| compound | space group | system | theory | remark | result | experiment |
|---|---|---|---|---|---|---|
| orthorhombic CaCl2 | Pnnm | point defect Sb(Ca), with 12.5% antimony | HSE06@PBE | - | calculated widest gap in the density of states around EF 2.279 eV; calculated gap between the highest occupied and lowest unoccupied levels 1.847 eV; cell spin magnetic moment 1 μ_B; maximum local spin moment 0.347 μ_B | undoped CaCl2 (Pnnm): band gap = 10.5 eV (single crystal, XPS and quantum yield) |
| ordered Ta0.5Nb0.5Sb(100) | Imm2 | thickness t = 5.5 Å | PET-OMAD-S (machine-learned potential) | - | surface energy 1.8 J/m2 | - |
| WN(10-10) | P63mc | thickness t = 5.0 Å | DFT (PBE) | doubtful: it includes the strain energy of another functional's geometry | surface energy 1.0 J/m2 | - |
| CoPtSi2 | Pmc21 | (010) surface, 11.8 Å film | DFT (PBEsol) | - | E_vac − EF 4.8 eV | - |
| SnGe2Se3 | Cm | (010) surface, 4.0 Å film | DFT (PBEsol) | - | surface energy 0.2 J/m2 | - |
| MgS | P63mc | neutral Mg vacancy (site 3 of 4), 64-atom cell, S-rich | DFT (PBEsol) | - | energy of formation 3.2 eV | - |
| FeB-type TiSi(001) | - | thickness t = 7.4 Å | DFT (LDA) | - | E_vac − EF 4.3 eV | - |
| Cd2ZnTe3 | Cm | point defect Sb(Zn), 1 of 5 replaced | DFT (PBEsol) | - | substitution energy 2.4 eV | - |
| C14 Laves phase NbFe2 | P63/mmc | Hf substituting for Nb, 25% Hf | DFT (r2SCAN) | - | electronic DOS in a window of about ±0.4 eV centered on the Fermi energy 0.890 states/eV per atom; spin polarization ratio near the Fermi energy 10.15 %; cell spin magnetic moment 14.81 μ_B; maximum local spin moment 2.325 μ_B | - |
| YRu3B2 | P6/mmm | point defect Ti(Y), 1 of 6 replaced | DFT (PBEsol) | - | electronic DOS in a window of about ±0.4 eV centered on the Fermi energy 0.636 states/eV per atom | - |
| Hf2ZrTiN4 | Cmmm | point defect O(N) (next to 4 Hf, 1 Ti and 1 Zr), with 12.5% oxygen | DFT (PBEsol) | - | electronic DOS in a window of about ±0.4 eV centered on the Fermi energy 0.368 states/eV per atom | - |
| ordered Ta0.5Nb0.5N | P-6m2 | - | DFT (PBEsol) | - | compression modulus 353 GPa | - |
| BeHg2Zn2Te5 | R3m | (11-20) surface, 8.8 Å film | DFT (PBE) | - | surface energy 0.1 J/m2 | - |
| HfZrCN | P4/mmm | neutral point defect B(i), 32-atom cell, μi = μi(pure element) | DFT (r2SCAN) | - | energy of formation 4.7 eV | - |
| ε-Cu3Sn | Pmmn | (100) surface, 4.3 Å film | DFT (PBE) | - | E_vac − EF 4.5 eV | - |
| Ga3AlP2As2 | P3m1 | - | hybrid DFT (HSE06) | - | calculated widest gap in the density of states around EF 1.887 eV; calculated gap between the highest occupied and lowest unoccupied levels 1.887 eV | - |
| Sn4Re4AsS15 | P3m1 | - | PBE+D3(BJ) | - | lattice parameter a 6.821 Å; c-axis lattice parameter 11.65 Å | - |
| Hf2ZrMoC4(010) | C2/m | thickness t = 6.5 Å | DFT (PBE) | - | electronic DOS in a window of about ±0.2 eV centered on the Fermi energy 0.403 states/eV per atom | - |
| TiSn3S4Te2Se2 | C2/m | - | TPSS | doubtful: it includes the strain energy of another functional's geometry | formation energy referenced to the C2/m phases of TiSn3S4Te4 and TiSn3S4Se4 -2.772 meV/atom | - |
| 2H β-GaSe | - | sheet, 1 layer thick | HSE06@PBE | - | calculated Eg^dir 2.939 eV | bulk GaSe (P63/mmc): smallest direct gap = 1.97 eV (powder, diffuse reflectance) |
| ordered Si2.5Ge1.5C(100) | I-4m2 | thickness t = 7.2 Å | DFT (PBEsol) | - | electronic DOS in a window of about ±0.2 eV centered on the Fermi energy 0.198 states/eV per atom | - |
| ordered HgS0.8Te0.2 | I-4m2 | - | DFT (LDA) | - | calculated gap between the highest occupied and lowest unoccupied levels 0.000 eV | - |
| AgRh | P4/mmm | - | LAK | - | net spin moment 0.6 μB per atom | - |
| CaCd2P2 | P-3m1 | - | DFT (PBE) | doubtful: it includes the strain energy of another functional's geometry | enthalpy of formation -0.6 eV/atom | - |
| β-Ge3N4 | P63/m | - | DFT (LDA) | - | calculated Eg^dir 2.259 eV | - |
| Y2PCl3 | P4/mmm | point defect Ge(P), 1 of 4 replaced | DFT (r2SCAN) | doubtful | electronic DOS in a window of about ±0.4 eV centered on the Fermi energy 0.160 states/eV per atom | - |
| Cu2TlS2(101) | I4/mmm | thickness t = 7.1 Å | DFT (PBEsol) | - | electronic DOS in a window of about ±0.2 eV centered on the Fermi energy 0.448 states/eV per atom | - |
| AlIn3Ga2Se4S2 | Cm | - | HSE06@PBE | - | calculated band gap 1.5 eV | - |
| Ga2S3 | Imm2 | (100) surface, 7.3 Å film | hybrid DFT (HSE06) | - | calculated Eg^dir 3.494 eV | bulk Ga2S3 (Cc): band gap = 2.8 eV |
| chalcopyrite AgGaSe2 | I-42d | (110) surface, 6.3 Å film | PBE0@PBE | - | IP 6.8 eV | - |
| AgCrSe2 | R3m | neutral F interstitial, under +1% of biaxial strain in the (0001) plane, 28-atom cell, from the pure elements | DFT (r2SCAN) | doubtful: it includes the strain energy of another functional's geometry | energy of formation -1.4 eV | - |
| Mo3Se5Te | Cm | - | r2SCAN+D3(BJ) | - | mh* (harmonic average over directions) 0.987 mₑ | - |